1. GaAl2B2N5 (R3m), R3m order with 0% unlike pairs: HSEsol calculated energy band gap 3.7 eV
2. MgSiN2 (R3m), +3% biaxial strain in the (0001) plane: DFT-LDA calculated direct gap Eg,dir 1.381 eV; vs measured: MgSiN2 (Pna21): smallest direct gap = 6.35 eV (film, optical transmittance)
3. TiMoN2 (P-3m1): DFT (r2SCAN) (remark: doubtful: it includes the strain energy of another functional's geometry) ΔEf -1.1 eV/atom
4. Ag2PdSn (Pm): revPBE calculated energy band gap 0.0 eV
5. LiInSe2 (P3m1): hybrid DFT (HSE06) calculated direct gap Eg,dir 0.909 eV; vs measured: LiInSe2 (orthorhombic, Pna21): band gap = 2.86 eV (direct)
6. MgZn3O4 (P3m1), +1% biaxial strain in the (0001) plane: GW (G0W0 from PBEsol) calculated direct gap Eg,dir 2.531 eV; vs measured: MgZn3O4 (alloy, P63mc): band gap = 3.83 eV (film, optical absorption)
7. cubic diamond (C), -0.5% biaxial strain in the (001) plane: DFT (r2SCAN) ε(0) 6; vs measured: unstrained C (diamond, Fd-3m): static permittivity = 5.7 (dc)
8. MoReSe2Te2 (P3m1): DFT (PBEsol) calculated energy band gap 0.0 eV
9. PbZrO3 (Amm2), +2% biaxial strain in the (001) plane: GLLB-SC hole effective mass (harmonic mean over directions) 0.754 m_0
10. TiTaMoAl (F-43m): PET-OMat-S (machine-learned potential) (remark: without LO-TO splitting) highest optical phonon frequency at Γ 317 cm-1
11. Pt2GeSi (Pmma): optB88-vdW ΔEf -0.4 eV/atom
12. NbMo (Cmmm), -2% biaxial strain in the (001) plane: SCAN DOS near EF (about ±0.2 eV) 0.583 states/eV per atom, Fermi-surface average of vF 8.049 10⁵ m/s, elastic strain energy 12.47 meV per atom, mean in-plane stress σ∥ (positive = tensile) -6.523 GPa
13. In4TeSeS2, ultrathin sheet, +2% uniaxial strain in its plane, at right angles to a shortest lattice vector: optB86b-vdW hole effective mass (harmonic mean over directions) 0.271 m_0
14. Au2CuSn3 (Cm), -1% biaxial strain in the (010) plane: PET-OMat-S (machine-learned potential) average volume per atom 22 Å^3/atom
15. GeSi3C6 (Cm), -1% biaxial strain in the (001) plane: GFN1-xTB (tight binding) (remark: doubtful: it relaxed to a cell whose proportions differ from the given one's by over 8%) DOS near EF (about ±0.2 eV) 0.365 states/eV per atom, elastic strain energy 1.385 meV per atom, mean in-plane stress σ∥ (positive = tensile) -2.583 GPa
16. NaBTe2 (Amm2): DFT (PBE) average volume per atom 32 Å^3/atom
17. InAl2As3 (P3m1): DFT (PBEsol) bulk modulus B 66 GPa
18. Li3ScAs2Mo2O14 (P-1): DFT (PBE) ρ_calc 3.844 g cm⁻³, mean nearest-neighbour distance 1.803 Å, a-axis length 5.402 Å, b 5.534 Å, unit cell dimension c 9.956 Å, ⟨d⟩ from the Sc site to its 6 NNs 2.107 Å
19. Hg4SSeTe2 (Pm): Stillinger-Weber (force field) bulk modulus B 48 GPa
20. beta-Si3N4, -1.5% biaxial strain in the (0001) plane: DFT (PBE) hole effective mass (harmonic mean over directions) 0.992 m_0, elastic strain energy 8.373 meV per atom, mean in-plane stress σ∥ (positive = tensile) -8.382 GPa
21. Sc2InN3 (C2/m): DFT-LDA effective mass of electrons 0.40 m_0
22. Mg3Y2Sb4 (P-43m): DFT (PBE) hole effective mass (harmonic mean over directions) 0.377 m_0
23. rhombohedral LaAlO3 (R-3c), +2.25% uniaxial strain along [11-20]: DFT (PBEsol) a-axis length 5.348 Å, unit cell dimension c 13.03 Å, ρ_calc 6.505 g cm⁻³, mean nearest-neighbour distance 2.017 Å, shortest Al–neighbor distance in the first coordination shell 1.890 Å, distance from Al to its farthest first-shell neighbor 1.920 Å; vs measured: unstrained LaAlO3 (perovskite, R-3c): a = 3.793 Å (pseudocubic lattice parameter); unstrained LaAlO3 (rhombohedral perovskite, R-3c): density = 6.51 g/cm³
24. Ba2CrVS6 (P-3m1): DFT (PBE) DOS near EF (about ±0.2 eV) 0.359 states/eV per atom, spin polarisation in the vicinity of the Fermi level 51.01 %, largest local spin magnetic moment μ_spin 2.186 μ_B
25. Hf2AgCd (P4mm), +1.5% biaxial strain in the (001) plane: PET-OMAD-S (machine-learned potential) average volume per atom 20 Å^3/atom
26. Cs2PbGeI6 (Fm-3m): DFT (PBE) hole effective mass (harmonic mean over directions) 0.064 m_0
27. Li4NaF5 (I4/mmm): mBJ (remark: doubtful) hole effective mass (harmonic mean over directions) 3.247 m_0
28. Sr2ZrNbO6 (P4/mmm): DFT (PBEsol) ΔEf -3.1 eV/atom
29. Mg2GeSiN4 (Pc): DFT-LDA average volume per atom 11 Å^3/atom
30. Si3Ge2Sn (P3m1), +2.25% uniaxial strain along [1-100], other dimensions held: DFT (PBEsol) elastic strain energy 4.649 meV per atom, uniaxial stress (tension positive) 2.928 GPa
31. Ti3Co3SiGe2 (P-62m): DFT (PBE) a-axis length 6.167 Å, unit cell dimension c 3.683 Å, ρ_calc 6.759 g cm⁻³, mean nearest-neighbour distance 2.448 Å
32. Nb2SnO6 (P-3m1): DFT (PBEsol) ρ_calc 6.563 g cm⁻³, mean nearest-neighbour distance 2.055 Å, a-axis length 3.610 Å, unit cell dimension c 8.978 Å, ⟨d⟩ from the Sn site to its 8 NNs 2.474 Å